DFT results

[PBEsol] tetragonal La₂Co₂AlAs (lanthanum cobalt aluminum arsenide) [P4mm, No. 99], +1% biaxial strain in the (001) plane: density of electronic states g(E) within roughly 0.2 eV on either side of the Fermi level = 0.681 states/eV per atom, spin polarization near the Fermi level = 10.82 %, largest local spin magnetic moment μ_spin = 0.659 μ_B
[r2SCAN] monoclinic YScAlInN₄ [Cm, No. 8], -2.4% uniaxial strain along [001]: mean atomic volume = 11.9 Å3/atom
[r2SCAN] MgZnO2 [P3m1]: theoretical minimum direct energy gap = 2.313 eV [experiment: MgZnO2 (alloy, P63mc): band gap 4.5 eV (film)]
[MACE-MPA-0+D3(BJ) (machine-learned potential)] rhombohedral Bi₂S₃ (bismuth trisulfide) [R3̄m, No. 166]: mean atomic volume = 25.8 Å3/atom [experiment: Bi2S3 (Pnma): volume 24.91 Å³/atom (diffraction)]
[RPBE] cubic LiReO₄ (lithium perrhenate) [Fd3̄m, No. 227] (remark: doubtful): electron effective mass = 4.14 m₀
[PBE+D4] δ-GaSe [P63mc], -1.2% biaxial strain in the (0001) plane: theoretical minimum direct energy gap = 1.068 eV [experiment: GaSe (P63mc): band gap 2.3 eV (film, 3 layers, 77 K, scanning tunnelling spectroscopy)]
[PET-OMAD-S (machine-learned potential)] NaAg2SbS4 [I-42m] (remark: without LO-TO splitting): highest optical phonon frequency at Γ = 350 cm^-1
[PBE] monoclinic intermetallic Ni₂PtPd [C2/m, No. 12], -3% biaxial strain in the (001) plane: density of electronic states g(E) within roughly 0.2 eV on either side of the Fermi level = 1.389 states/eV per atom, avg. Fermi velocity v_F = 2.715 10⁵ m/s, spin polarization near the Fermi level = -64.20 %, largest local spin magnetic moment μ_spin = 0.792 μ_B
[rigid-ion Morse (force field)] orthorhombic ordered Sn₀.₇₅Ge₀.₂₅O₂ [Cmmm, No. 65], -1% uniaxial strain along [001]: mean atomic volume = 11.2 Å3/atom
[PBE] orthorhombic WTiO₄ (tungsten titanium oxide) [Cmmm, No. 65]: mean atomic volume = 11.1 Å3/atom
[PBEsol] tetragonal Sn₂PbSi (tin lead silicide) [P4̄m2, No. 115]: lowest zone-centre optic mode frequency (negative when imaginary) = 31.08 cm^-1
[PBEsol] tetragonal KLaHf₂O₆ (potassium lanthanum hafnium oxide) [P4/mmm, No. 123]: lowest zone-centre optic mode frequency (negative when imaginary) = -58.57 cm^-1